Computed values

Within DFT-PBEsol, Li2ZnTiH8 (lithium zinc titanium hydride) (#2) (at 5 GPa) is found to have a computed electronic band gap of 0.2 eV. W2STe3 (#156) was studied in rev-vdW-DF2, where its computed electronic band gap equals 0.4 eV. ScHF2 (#123) was studied in DFT-PBE, where its computed electronic band gap equals 3.0 eV. A sheet of AsSbSeTe2 was studied in DFT-PBE, where its computed electronic band gap equals 0.7 eV. Within PBE+D3(BJ), NbWSe4 (niobium tungsten selenide) (#12) is found to have a computed electronic band gap of 0.0 eV. Li2NbBiO6 (lithium niobium bismuth oxide) (#148) (+4.5% biaxial strain in the (0001) plane) was studied in DFT-PBE, where its computed electronic band gap equals 0.9 eV. Within WC, HgMnTe2 (mercury manganese telluride) (#115) (remark: not the ground state) is found to have a computed electronic band gap of 0.0 eV. Within DFT-PBE, BaZrPI (#160) (-0.8% biaxial strain in the (10-10) plane) is found to have a computed electronic band gap of 0.0 eV. Within HSE06@PBE, WMoO6 (P4mm) (+1.5% biaxial strain in the (001) plane, other dimensions held) is found to have a computed electronic band gap of 1.7 eV. Within GW (G0W0 from PBE), scandium orthophosphate (#82) is found to have a computed electronic band gap of 7.4 eV. Experiment gives ScPO4 (I41/amd) an optical gap of 7.0 eV (single crystal, excitonic). Within HSE06@PBE, MgZn3S4 (P3m1) (-3.6% uniaxial strain along [0001], other dimensions held) is found to have a computed electronic band gap of 3.7 eV. Experiment gives Zn0.75Mg0.25S (alloy, P63mc) a band gap of 3.95 eV (film, 300 K, optical transmission). Within r2SCAN+rVV10, CuInSb (copper indium antimonide) (#107) is found to have a computed electronic band gap of 0.0 eV. HfZrTi2O8 (hafnium zirconium titanium oxide) (#6) was studied in DFT-r2SCAN, where its computed electronic band gap equals 3.2 eV. InBN2 (#115) was studied in GW (G0W0 from PBE), where its computed electronic band gap equals 1.4 eV. Within RPBE, Cd2SiO4 (I4/mmm) (on the lattice of Mg2SiO4) is found to have a computed electronic band gap of 2.1 eV. NaKNiF4 (I4mm) was studied in LAK, where its computed electronic band gap equals 2.9 eV. Within DFT-PBE, intermetallic AgZn3 (#187) is found to have a computed electronic band gap of 0.0 eV. Measurements on Ag0.25Zn0.75 (alloy, P63/mmc) find a band gap of 0 eV (a metal, no gap). ScGa2BN4 (#156) was studied in DFT-PBE, where its computed electronic band gap equals 2.1 eV. lithium chromium titanate (#74) (+2.4% biaxial strain in the (010) plane, other dimensions held) was studied in DFT-PBEsol, where its computed electronic band gap equals 1.0 eV. Within DFT-PBEsol, Te2MoO9 (P4/mmm) is found to have a computed electronic band gap of 0.0 eV. rutile hafnium dioxide (+2.4% biaxial strain in the (001) plane) was studied in TPSS, where its computed electronic band gap equals 3.9 eV. When unstrained HfO2 (monoclinic, P21/c) is measured, the band gap is 5.8 eV. LiAgGa2Si2 (P-3m1) (at 6 GPa) was studied in SCAN, where its computed electronic band gap equals 0.0 eV. stannic oxide (#154) was studied in PBE+D2, where its computed electronic band gap equals 1.8 eV. As measured, SnO2 (P42/mnm) has a band gap of 3.6 eV (bulk). Within HSE06@PBE, GeBi2Sb2Te7 (#164) (remark: doubtful: the step to a band edge, which was taken from another method's bands, may not hold here) is found to have a computed electronic band gap of 0.5 eV. TiV3Co4Si4 (titanium vanadium cobalt silicide) (#6) (+1.6% uniaxial strain along [100], other dimensions held) was studied in revTPSS, where its computed electronic band gap equals 0.0 eV. Within DFT-PBE, titania (#180) is found to have a computed electronic band gap of 3.5 eV. Experiment gives TiO2 (phase not stated) a band gap of 3.0 eV (298 K). wurtzite cadmium selenide (#186) was studied in RPBE+D3, where its computed electronic band gap equals 0.8 eV. In experiments on CdSe (P63mc), the band gap is 1.75 eV (wurtzite, 298 K). Na2Bi2SO3 (#44) (at 4 GPa) was studied in DFT-PBE, where its computed electronic band gap equals 1.5 eV. GaAlPSb (#25) (on the lattice of GaAlAsSb) was studied in MS2, where its computed electronic band gap equals 0.5 eV. Within HSEsol, InBGaAl2P5 (#160) is found to have a computed electronic band gap of 0.9 eV. zinc-blende ZnS (F-43m) (-1% biaxial strain in the (111) plane) was studied in DFT-HSE06, where its computed electronic band gap equals 3.0 eV. Measurements on unstrained ZnS (zincblende, F-43m) find a band gap of 3.8 eV (direct). Within PBE+D3, a sheet of BiSbTe3 (+0.75% biaxial strain in its plane) is found to have a computed electronic band gap of 0.6 eV.